{"formula": "FrLiAg2S2", "sg": "C2/m", "xc": "DFT-r2SCAN", "average volume per atom [Å³ per atom]": 32.4}
{"formula": "LiOH", "sg": "Ama2", "experimental value": "LiOH (P4/nmm): volume 9.08 Å³/atom (diffraction)", "xc": "DFT-HSE06", "average volume per atom [Å³ per atom]": 7.7}
{"formula": "In4AlP3Sb2", "sg": "Imm2", "xc": "MACE-MPA-0 (machine-learned potential)", "average volume per atom [Å³ per atom]": 28.6}
{"formula": "NbB (niobium monoboride)", "sg": "Fm-3m", "experimental value": "NbB (Cmcm): volume 11.39 Å³/atom (diffraction)", "xc": "DFT-HSE06", "average volume per atom [Å³ per atom]": 12.1}